- alpha-WO₃ (No. 129), +3% uniaxial strain along [110]: PET-MAD-S 1.6 (machine-learned potential) volume 14.1 Å³/atom; vs measured: unstrained WO3 (P4/nmm): volume 13.83 Å³/atom (diffraction)
- Zr₂N₂O (No. 139): WC (remark: doubtful: it includes the strain energy of another functional's geometry) formation energy -2.21 eV/atom
- MoSTe (R3m), -1% uniaxial strain along [1-100]: rVV10 computed band gap 0.46 eV
- VO₂ (No. 139): GGA-PBE lattice constant a 8.465 Å, lattice constant c 3.793 Å, density 4.054 g/cm³, mean distance to the nearest neighbour 1.827 Å, shortest distance from V to another atom 1.767 Å; vs measured: VO2 (monoclinic, P21/c): density 4.65 g/cm³ (X-ray density)
- NbTaAl₂S₈ (No. 5), +3% biaxial strain in the (001) plane: HSE06@PBE computed band gap 2.66 eV
- W₃S₄Se₂, freestanding sheet: SCAN mean electron effective mass 0.31 m_e
- Ni₂Fe₃ (No. 12): GGA-PBE lattice constant a 11.70 Å, lattice constant b 4.024 Å, lattice constant c 2.467 Å, density 8.239 g/cm³, mean distance to the nearest neighbour 2.437 Å, β of the conventional cell 98.59 °
- GeBi₂I₂ (No. 166), +2.4% biaxial strain in the (0001) plane: PBE+D3(BJ) (remark: doubtful) density of states within about 0.2 eV of the Fermi level 0.044 states/eV per atom